Simulation summary

[AM05] intermetallic CoAu in P4/nmm, tetragonal: net moment = 0.83 μB/atom
[DFT-HSE06] Mn2Fe2Ni in I4mm, +1% uniaxial strain along [001]: net moment = 3.10 μB/atom
[optPBE-vdW] TiVBr6 in P-31m: net moment = 0.00 μB/atom
[HISS] intermetallic Na4Ni5Pd in Cm, monoclinic: net moment = 0.51 μB/atom
[r2SCAN+rVV10] scandium manganese silver carbide Sc2MnAgC in P4/mmm, tetragonal: net moment = 0.00 μB/atom
[DFT-PBEsol] intermetallic MnIrCo4 in F-43m, cubic: net moment = 1.84 μB/atom
[DFT (LDA)] intermetallic Mn2CoIn in F-43m, cubic (remark: not the ground state): net moment = 1.94 μB/atom; vs experiment: saturation moment per atom = 0.475 μB (polycrystal, 5 K, SQUID)
[r2SCAN+SOC] calcium iron oxide CaFeO2 in P4/mmm, tetragonal, keeping the CaCuO2 lattice: net moment = 0.87 μB/atom
[DFT (LDA)] intermetallic MnFe2Co3 in P4/mmm, tetragonal, -1.2% isotropic strain within the (110) plane: net moment = 2.30 μB/atom
[DFT-HSE06] inverse Heusler Fe2CoSi in F-43m, cubic: net moment = 1.64 μB/atom; vs experiment: saturation moment per atom = 1.22 μB (polycrystal, 5 K, SQUID magnetometry at 5 T)
[r2SCAN+rVV10] γ′-Ni3Al in Pm-3m, cubic: net moment = 0.22 μB/atom; vs experiment: saturation moment per atom = 0.0575 μB (L12)
[DFT-r2SCAN] iron oxide FeO2 in P42nm, tetragonal, uniaxial strain ε = +0.8% along [100]: net moment = 0.00 μB/atom
[DFT-r2SCAN] barium ruthenium thallium oxide Ba2RuTlO6 in Fm-3m, cubic (remark: not the ground state): net moment = 0.30 μB/atom
[optB86b-vdW] intermetallic NiCu2In in P4/mmm, tetragonal, keeping the NiCu2Al lattice: net moment = 0.00 μB/atom
[HISS] NbRhCo4 in F-43m: net moment = 1.21 μB/atom
[DFT-PBEsol] L21 TaCo2Al, -1.5% isotropic strain within the (001) plane: net moment = 0.47 μB/atom; vs experiment: unstrained TaCo2Al (L2_1, Fm-3m): saturation moment per atom = 0.375 μB